monoclinic Zn2CdTe3 in #9; DFT (PBEsol); formation energy per atom: -0.39 eV per atom
trigonal Hf2CN4 in #164, [0001] axis strained by +2%, remaining dimensions unchanged; DFT (r2SCAN); strain energy per atom: 4.938 meV atom⁻¹; uniaxial tensile stress (negative in compression): 6.822 GPa
monoclinic B4NP2As in #6; PET-MAD-S 1.6 (machine-learned potential); incompressibility: 179 GPa
cubic ZrY3O in #221; LAK; near-Fermi-level density of states (DOS, window half-width ≈ 0.2 eV): 1.383 states/eV per atom
tetragonal ordered AuGa0.5Al0.5Se2 in #121; hybrid DFT (HSE06); cell volume per atom: 24.5 Å3/atom
ZnS in P3m1, +2.4% biaxial strain in the (0001) plane, other dimensions held; r²SCAN-L; calculated direct band gap: 2.208 eV; vs lab value: unstrained ZnS (sphalerite, F-43m): band gap = 3.54 eV (298 K)
cubic NiTaSi in #216, (001)-plane biaxial strain: +2%, cell clamped out of plane; DFT (PBEsol) (remark: without LO-TO splitting); highest-frequency Γ mode without LO–TO splitting: 297 cm⁻¹
InGaNBi in Pmn21; hybrid DFT (HSE06); calculated band-gap energy: 0.00 eV
tetragonal Ni2V3 in #139, +1% strain applied along the [001] axis; DFT (PBEsol) (remark: without LO-TO splitting); highest-frequency Γ mode without LO–TO splitting: 306 cm⁻¹
monoclinic Pb3SrO4 in #6; hybrid DFT (HSE06); hole conductivity effective mass (directional harmonic mean): 0.904 m₀
rhombohedral SnInPd3Se2 in #166; DFT (PBEsol); incompressibility: 81 GPa
rhombohedral Ge3Sn6C in #160, at p = 3 GPa; DFT (LDA); near-Fermi-level density of states (DOS, window half-width ≈ 0.2 eV): 0.129 states/eV per atom
tetragonal BiYO2I2 in #99; r²SCAN+D3(BJ); effective mass of electrons: 0.27 m₀
tetragonal SiS2 in I-42d, -0.5% uniaxial strain along [100]; DFT (r2SCAN); strain energy per atom: 0.084 meV atom⁻¹; uniaxial tensile stress (negative in compression): -0.190 GPa
orthorhombic indium tantalate (InTaO4) in #65; DFT (r2SCAN); frequency of the lowest Γ-point optical mode (negative values denote imaginary frequencies): 26.42 cm⁻¹
orthorhombic HgTi in #51; DFT (r2SCAN) (remark: without LO-TO splitting); highest-frequency Γ mode without LO–TO splitting: 231 cm⁻¹
cubic AlNiGe in #216, +2.4% strain applied along the [110] axis; DFT (LDA); calculated band-gap energy: 0.00 eV
monoclinic ordered Cs0.5Rb0.5KAuBi in #6; DFT (PBEsol); isotropic aggregate V_S: 0.949 km s⁻¹; Debye temperature from elastic constants: 94.52 K
rhombohedral SiSTe in #166, +0.75% (0001) biaxial strain; HSE06+D3(BJ); near-Fermi-level density of states (DOS, window half-width ≈ 0.2 eV): 0.250 states/eV per atom
tetragonal ordered LiIn0.5Ga0.5Se2 in #82, +1% strain applied along the [001] axis; hybrid DFT (HSE06); calculated band-gap energy: 2.85 eV
hexagonal Sc2GeTe in #194, +3.6% strain applied along the [11-20] axis; r²SCAN+SOC; near-Fermi-level density of states (DOS, window half-width ≈ 0.2 eV): 0.156 states/eV per atom; strain energy per atom: 9.214 meV atom⁻¹; uniaxial tensile stress (negative in compression): 3.523 GPa
trigonal InGaAsBi in #156, fixed InGaPBi cell; DFT (PBEsol); frequency of the lowest Γ-point optical mode (negative values denote imaginary frequencies): 23.33 cm⁻¹
cubic sodium antimonide; hybrid DFT (HSE06); cell volume per atom: 26.2 Å3/atom; vs lab value: Na3Sb (P63/mmc): volume = 29.48 Å³/atom (diffraction)
tetragonal SnGaAgO4 in #82; SevenNet-0 (machine-learned potential); stiffness matrix element C44: 23.28 GPa; isotropic Poisson ratio (VRH): 0.363; aggregate compressional wave velocity V_P: 3.870 km s⁻¹; isotropic aggregate V_S: 1.795 km s⁻¹; Debye temperature from elastic constants: 234.3 K